Computed values

1. ordered In0.5Al0.5F2 [C222_1]: DFT-PBE enthalpy of formation -2.86 eV atom⁻¹
2. Rh11Pt7B2 [Pm]: DFT-r2SCAN D_calc 15.35 g/cc, energy relative to competing phases 37 meV per atom, cohesion energy 5.69 eV atom⁻¹, N(EF) 1.39 per eV per atom
3. CuU3N6 [P2_1/m]: DFT-r2SCAN enthalpy of formation -1.23 eV atom⁻¹
4. LuRhAl [Pnma]: DFT-r2SCAN D_calc 9.30 g/cc, energy relative to competing phases -40 meV per atom, cohesion energy 5.44 eV atom⁻¹, N(EF) 0.49 per eV per atom
5. antiperovskite Rb3AuO [Pm-3m]: r2SCAN+rVV10 calculated bandgap energy 0.19 eV
6. KPd2F6 [R-3]: DFT-HSE06 calculated Eg^dir 2.27 eV, D_calc 4.27 g/cc, energy relative to competing phases 50 meV per atom
7. 6H-perovskite Ba3MgSb2O9: diffusion Monte Carlo on cohesion (with LDA's fixed nodes, against r2SCAN) DMC correction to the cohesive energy -0.03 eV atom⁻¹
8. ilmenite NiTiO3 [R-3]: r2SCAN+U volume per atom 10.1 Å³ per atom [experimental value: volume = 10.08 Å³/atom (diffraction)]
9. OsSbAs [P2_1/c]: DFT-r2SCAN enthalpy of formation -0.14 eV atom⁻¹
10. LiCo2Ga [Fm-3m]: DFT-PBE modulus of rigidity (G) 58 GPa, elastic modulus 151 GPa
11. Zr3Ti3CoZn2 [P-62m]: DFT-PBE net spin moment 0.00 μB per atom
12. Cs2RbLiSn4 [Cmcm]: DFT-r2SCAN D_calc 3.80 g/cc, energy relative to competing phases 29 meV per atom, cohesion energy 2.47 eV atom⁻¹